Compound  Symmetry  System  expt.  Theory  Remark  Result
HgZnSe2  P-3m1  -  -  PBEsol+D3(BJ)  without LO-TO splitting  ω_max(Γ) 223 cm⁻¹
HfPtSi  Pnma  -  volume = 15.91 Å³/atom (diffraction)  MACE-MPA-0 (machine-learned potential)  -  V/N 16 Å³/atom
LaYO3  P3m1  in the LaScO3 lattice  -  PBE  -  mean nearest-neighbour distance 2.294 Å; average distance from the Y site to its 4 nearest neighbors 2.202 Å
SnGeSTe  R3m  +1.12% shear strain between [1-100] and [0001]  -  rev-vdW-DF2  -  directionally averaged hole effective mass (harmonic mean) 0.127 m_e; strain-induced change in total energy 0.344 meV per atom; σ_shear 0.370 GPa
Sn3SiGe2  Imm2  +1% biaxial strain in the (001) plane  -  PBEsol  -  V/N 28 Å³/atom
4H-SiC  P63mc  under biaxial strain of +0.8% in the (0001) plane  unstrained SiC (3C, F-43m): smallest direct gap = 6.0 eV (298 K)  RPBE  -  computed minimum vertical band gap 3.412 eV
PbZnSSe  P-6m2  -  -  rev-vdW-DF2  -  V/N 29 Å³/atom
NiAs-type AuSn  -  ε = +2% along [11-20], all other strain components zero  -  PET-MAD-S 1.6 (machine-learned potential)  -  strain-induced change in total energy 2.965 meV per atom; uniaxial stress (+ tensile, − compressive) 2.044 GPa
MoMn4Fe18B6  F-43m  -  -  PBE  -  largest on-site spin moment 2.390 Bohr magnetons
SrHfTe6  -  sheet, +1% equibiaxial in-plane strain  -  r2SCAN  -  N(E) within ~0.2 eV of E_F 0.360 states/eV per atom
marcasite-type OsSb2  -  under uniaxial strain of -1% in the [100] direction  -  r2SCAN  without LO-TO splitting  ω_max(Γ) 235 cm⁻¹
rock-salt PbTe  Fm-3m  -  formation enthalpy = -70.6 kJ/mol, or -0.366 eV per atom (at 298 K)  PET-OMat-S (machine-learned potential)  -  ΔE_f -0.4 eV per atom
VFeB  P-62m  -  -  MS2  doubtful: it includes the strain energy of another functional's geometry  ΔE_f -0.5 eV per atom
orthorhombic SiS2  Ibam  -  volume = 24.96 Å³/atom (diffraction)  PET-MAD-S 1.6+D3(BJ) (machine-learned potential)  -  V/N 25 Å³/atom
Ba3HfTi2O9  P-3m1  -  -  MACE-MPA-0 (machine-learned potential)  -  ΔE_f -3.3 eV per atom
Sr2MgMoO6  I4/m  -  Sr2MgMoO6 (P-1): volume = 12.27 Å³/atom (diffraction)  r2SCAN+D3(BJ)  -  V/N 12 Å³/atom